First-principles data

PBE predicts that monoclinic Ag$_{2}$CO$_{3}$ has a lattice constant a of 3.351 Å, a lattice constant b of 9.747 Å, a lattice constant c of 5.061 Å, a density of 5.595 g/cm³, a mean distance to the nearest neighbour of 1.604 Å and a β of the conventional cell of 98.00 °. In the lab, Ag2CO3 (P21/m) shows a = 4.852, b = 9.553, c = 3.255 Å (diffraction structure refinement, on the paper's own axes) and a density of 6.077 g/cm³ (monoclinic, 293 K).

PBEsol gives trigonal AuPdSn$_{2}$ in P$\bar{3}$1m, #162 (under an applied pressure of 2 GPa) a lattice constant a of 7.162 Å, a lattice constant c of 5.557 Å, a density of 10.91 g/cm³, a mean distance to the nearest neighbour of 2.754 Å, a shortest distance from Au to its first shell of neighbours of 2.751 Å and a longest distance from Au to its first shell of neighbours of 2.779 Å.

PBEsol predicts that Ruddlesden–Popper Li$_{2}$La$_{2}$Ti$_{3}$O$_{10}$ has a lattice constant a of 3.836 Å, a lattice constant c of 26.25 Å, a density of 5.118 g/cm³, a mean distance to the nearest neighbour of 1.976 Å, a shortest distance from Ti to its first shell of neighbours of 1.773 Å and a longest distance from Ti to its first shell of neighbours of 1.960 Å. As measured, it has a = 3.83, c = 26.56 Å (powder X-ray diffraction).

PBEsol predicts that monoclinic CrMnB$_{8}$ in C2/m, #12 has a lattice constant a of 7.146 Å, a lattice constant b of 2.878 Å, a lattice constant c of 7.136 Å, a density of 4.425 g/cm³, a mean distance to the nearest neighbour of 1.786 Å and a β of the conventional cell of 98.53 °.

PBEsol predicts that monoclinic Cs$_{2}$PNO$_{6}$ in Pm, #6 has a lattice constant a of 5.084 Å, a lattice constant b of 6.003 Å, a lattice constant c of 7.688 Å, a density of 3.019 g/cm³, a mean distance to the nearest neighbour of 1.702 Å and a β of the conventional cell of 107.5 °.

PBE gives monoclinic W$_{2}$MoSi$_{6}$ in C2/m, #12 (biaxially strained by -1.5% in the (001) plane) a lattice constant a of 8.378 Å, a lattice constant b of 3.177 Å, a lattice constant c of 9.721 Å, a density of 8.745 g/cm³, a mean distance to the nearest neighbour of 2.583 Å and a shortest distance from Mo to its first shell of neighbours of 2.595 Å.

PBEsol gives hexagonal RuMoCN in P$\bar{6}$m2, #187 a lattice constant a of 2.867 Å, a lattice constant c of 11.09 Å, a density of 9.383 g/cm³, a mean distance to the nearest neighbour of 2.132 Å, a shortest distance from N to its first shell of neighbours of 2.115 Å and a longest distance from N to its first shell of neighbours of 2.215 Å.

PBE gives hexagonal Cr$_{4}$GaB$_{2}$C in P6$_{3}$/mmc, #194 a lattice constant a of 2.901 Å and a lattice constant c of 22.18 Å.